Computed values

* tetragonal ordered ZnS0.5Se0.5 (P4/mmm, tetragonal): LDA elastic constant C33 158.0 GPa, elastic constant C44 47.94 GPa
* Nb3CN2 (P-3m1): LDA (remark: doubtful: it includes the strain energy of another functional's geometry) formation enthalpy -1.31 eV per atom
* tetragonal NiCu (I41/amd, tetragonal): PBE c-axis resistivity scaling figure of merit (ρ_0λ) 12.76 10⁻¹⁶ Ω m²
* orthorhombic La2Co3 (Cmce, orthorhombic): PBE lattice parameter a 4.768 angstrom, unit-cell parameter b 10.31 angstrom, cell length c 7.807 angstrom, theoretical density 7.868 g/cm3, nearest-neighbor distance averaged over all atoms 2.617 angstrom, smallest first-neighbour distance of cobalt 2.384 angstrom; vs experiment: a = 4.853, b = 10.35, c = 7.801 Å (on the paper's own axes)